Formula; Space group; System; Method; Remark; Highest zone-center phonon [cm⁻¹]; experiment
Cd2AsCl; P3m1; -1.2% biaxial strain in the (0001) plane; GGA-PBE; without LO-TO splitting; 214; -
SrTiO3; R3m; -; GGA-PBE; without LO-TO splitting; 543; SrTiO3 (cubic perovskite, Pm-3m): highest zone-centre phonon = 546 cm⁻¹ (earlier experimental reports)
CdGeCO; R3m; -; SevenNet-0 (machine-learned potential); without LO-TO splitting; 622; -
fluorite-type cobalt disilicide; Fm-3m; +4.5% shear deformation between [001] and [110]; DFT-LDA; without LO-TO splitting; 360; -
calcium selenogallate; I-4; -; GGA-PBEsol; without LO-TO splitting; 268; -
trimagnesium diarsenide; P-3m1; same cell size and shape as Mg3Sb2; PBE+D3; without LO-TO splitting; 227; -
MgSnN2; P3m1; at 16 GPa; MACE-MPA-0 (machine-learned potential); without LO-TO splitting; 685; -
Sr3ZnO4; Pm-3m; -; GGA-PBEsol; without LO-TO splitting; 354; -
LuYO3; P3m1; -; GGA-PBE; without LO-TO splitting; 503; -
MgZnO2; R-3m; +1.6% biaxial strain in the (0001) plane; GGA-PBEsol; without LO-TO splitting; 520; -
B2 AlPd; Pm-3m; -; GGA-PBE; without LO-TO splitting; 225; -
MoRe3S4Te4; R3m; -; PET-MAD-S 1.6 (machine-learned potential); without LO-TO splitting; 391; -
ordered W0.25Mo0.75; Cmmm; uniaxial strain ∥ [010]: -1.5%; GGA-PBEsol; without LO-TO splitting; 265; -
CaPbH4; P-6m2; -; PET-OMat-S (machine-learned potential); without LO-TO splitting; 1021; -
SrSc2SnO6; R32; -; rigid-ion Morse (force field); without LO-TO splitting; 833; -
NbNBr; Pmn2_1; -; SevenNet-0 (machine-learned potential); without LO-TO splitting; 560; -
GeSnO4; Cmmm; -; WC; without LO-TO splitting; 760; -
TaNb2C3; P-3m1; -; MACE-MPA-0 (machine-learned potential); without LO-TO splitting; 626; -
Zr3V2CN4; R-3m; -; PET-OMat-S (machine-learned potential); without LO-TO splitting; 607; -
ordered W0.5Mo0.5S2; P-6m2; uniaxial strain ∥ [11-20]: -1.2%; PBE+D3(BJ); without LO-TO splitting; 469; -
germanium; -; ultrathin sheet; GFN1-xTB (tight binding); without LO-TO splitting; 324; -
ordered Ga0.5Al0.5N; P4/mmm; uniaxial strain ∥ [001]: -1%; GGA-PBE; without LO-TO splitting; 644; -
TiPdAgGa; F-43m; -; PET-MAD-S 1.6 (machine-learned potential); without LO-TO splitting; 225; -
indium monoantimonide; -; -; GGA-PBE; without LO-TO splitting; 165; highest zone-centre phonon = 179.6 cm⁻¹ (zincblende, 300 K, polarized micro-Raman)